Simulation summary

beryllium zinc selenide (BeZnSe₂) (space group R3m) was studied in GGA-PBEsol (remark: without LO-TO splitting), where its highest Γ-point phonon frequency equals 514 cm⁻¹. rock-salt ScS (space group Fm-3m) was studied in DFT-LDA (remark: without LO-TO splitting), where its highest Γ-point phonon frequency equals 338 cm⁻¹. c-Si (external pressure of 3 GPa) was studied in GGA-PBEsol (remark: without LO-TO splitting), where its highest Γ-point phonon frequency equals 524 cm⁻¹. Experimentally, Si (diamond cubic, Fd-3m) at ambient pressure has a highest zone-centre phonon of 520.4 cm⁻¹ (Raman spectroscopy). Within GGA-PBEsol, dolomite MgCaC₂O₆ (space group R-3) (external pressure of 4 GPa) (remark: without LO-TO splitting) is found to have a highest Γ-point phonon frequency of 1463 cm⁻¹. Experimentally, MgCaC2O6 (R-3) at ambient pressure has a highest zone-centre phonon of 1441 cm⁻¹ (295 K, Raman).